ZnO in F-43m
functional: WC
bulk modulus B0: 151 GPa
experimental value: ZnO (P63mc): bulk modulus 143 GPa